Calculated properties

* ordered BaZr0.5Ti0.5O3 (#225): r²SCAN theoretical lowest direct bandgap 2.809 eV
* ordered Mg0.4Cd0.6S (#160), +1.5% (0001) biaxial strain, out-of-plane dimension fixed: PBEsol total (electronic + ionic) dielectric constant 8.7
* HfTiN2O (I4mm): SevenNet-0 (machine-learned potential) (remark: without LO-TO splitting) highest Γ-point phonon frequency 707 cm⁻¹
* Ca3Cd2Cu2As4 (#164): HSE06 (remark: without LO-TO splitting) highest Γ-point phonon frequency 240 cm⁻¹
* TiIrZnAl (#216): PET-OMat-S (machine-learned potential) volume per atom 14.6 Å³ per atom
* MgCuAl (#74), at 5 gigapascals: HSE06 lowest zone-center optical phonon frequency (negative if imaginary) 108.1 cm⁻¹
* Ca3NbO4 (#13): r²SCAN (remark: doubtful: a missing or small moment may come from starting with too little spin, or none) theoretical bandgap energy 0.00 eV
* stishovite (silicon(IV) oxide) (#136): r²SCAN (remark: without LO-TO splitting) highest Γ-point phonon frequency 958 cm⁻¹ [lab value: highest zone-centre phonon = 967 cm⁻¹ (rutile (stishovite), Raman scattering)]
* LaLuScAg3 (#139): MACE-MPA-0 (machine-learned potential) (remark: without LO-TO splitting) highest Γ-point phonon frequency 162 cm⁻¹
* Sn4SiGe3 (Cm), -0.5% uniaxial strain along [001]: r²SCAN strain energy 0.207 meV/atom, uniaxial normal stress (compression negative) -0.449 GPa
* Rb2YSbTe4 (#10), in the K2YSbTe4 lattice: GW (G₀W₀@r2SCAN) theoretical lowest direct bandgap 2.036 eV
* Ti2AgPdGa2 (#187): HSE06 mean density of states in a window of roughly ±0.2 eV centred on EF 0.542 states/eV per atom
* ordered Si1.5Ge0.5C3 (#8), biaxially strained by +1.5% in the (100) plane: HSE06 (remark: without LO-TO splitting) highest Γ-point phonon frequency 980 cm⁻¹
* Al2NP (#31), biaxially strained by +3% in the (001) plane: rMS-RPBEl volume per atom 15.6 Å³ per atom
* RuSn2 (#140): PET-OMAD-S (machine-learned potential) volume per atom 19.2 Å³ per atom [lab value: volume = 19.37 Å³/atom (diffraction)]
* BaAuSn (P63/mmc): r²SCAN lattice constant a 4.704 Å, unit-cell edge length c 10.08 Å, ρ 7.787 g/cm³, mean distance to the closest neighbouring atom 3.046 Å